Compound; Space group; System; Theory; Remark; Result; experiment
CrIrGa₂; No. 225; -; GGA-PBEsol; -; compression modulus 176 GPa; -
Zr₃CoBi; No. 11; -; MS-B86bl; doubtful: it includes the strain energy of another functional's geometry; enthalpy of formation -0.39 eV atom⁻¹; -
Zr2TiRe8Al; P3m1; -; MACE-MPA-0 (machine-learned potential); -; "polycrystalline shear modulus in the Voigt-Reuss-Hill approximation 76.51 GPa; aggregate Young's modulus Y (VRH) 210.0 GPa; elastic stiffness c11 397.9 GPa; elastic stiffness c12 228.3 GPa; elastic stiffness c13 204.3 GPa; elastic stiffness c33 396.6 GPa"; -
hcp copper; -; -; EAM (force field); -; volume per atom 11.8 A^3/atom; Cu (Fm-3m): volume 11.81 Å³/atom (diffraction)
ScTiPd₂; No. 123; neutral missing titanium atom, 32 atoms per supercell; HSE; -; near-Fermi-level density of states (DOS, window half-width ≈ 0.4 eV) 0.671 states/eV per atom; -
dimagnesium tricarbide (Mg₂C₃); No. 12; germanium-for-carbon substitution (5-fold site), 1-in-24 replacement; HSE; doubtful: it includes the strain energy of another functional's geometry; energy of substitution 2.38 eV; -
Hf₂Fe₃Al; No. 194; -; v2-sregTM; -; "near-Fermi-level density of states (DOS, window half-width ≈ 0.4 eV) 0.589 states/eV per atom; degree of spin polarisation around EF 7.37 %; maximum site-projected spin moment 1.554 μ_B"; -
SrCaNb₂O₆; No. 121; bismuth-for-calcium substitution, 1-in-4 replacement; GGA-PBEsol; -; energy of substitution 5.56 eV; -
potassium tribromide (KBr₃); No. 2; (001) surface, slab thickness = 21.0 Å; HSE; -; ionization potential (IP) 6.88 eV; -
Pb₂CN₂Br₂; No. 12; -; PET-OMAD-S (machine-learned potential); -; Debye temperature from elastic constants 171.0 K; -
La₂PdNi₃As₄; No. 115; -; HSE; -; near-Fermi-level density of states (DOS, window half-width ≈ 0.4 eV) 0.334 states/eV per atom; -
ScIn₃Ga₄N₈; No. 6; oxygen-for-nitrogen substitution (site 8 of 8), 1-in-16 replacement; GGA-PBEsol; -; energy of substitution -1.59 eV; -
rhombohedral CaC₆; -; (101̄0) surface, slab thickness = 5.0 Å; r2SCAN+D3(BJ); -; surface energy per unit area 2.75 J/m^2; -
InAlTe3; P21/c; (100) surface, 12.4 Å film; HSE03; -; theoretical band gap 1.49 eV; -
Sc₄Cu₃Ag₃; No. 38; -; HISS; -; "near-Fermi-level density of states (DOS, window half-width ≈ 0.4 eV) 0.436 states/eV per atom; mixing energy relative to Sc₂Ag₃ and Sc₂Cu₃ in the I4/mmm structure 22.34 meV atom⁻¹"; -
Mg₃Ir₃ZnGa₂; No. 189; -; rMS-RPBEl; -; near-Fermi-level density of states (DOS, window half-width ≈ 0.4 eV) 0.293 states/eV per atom; -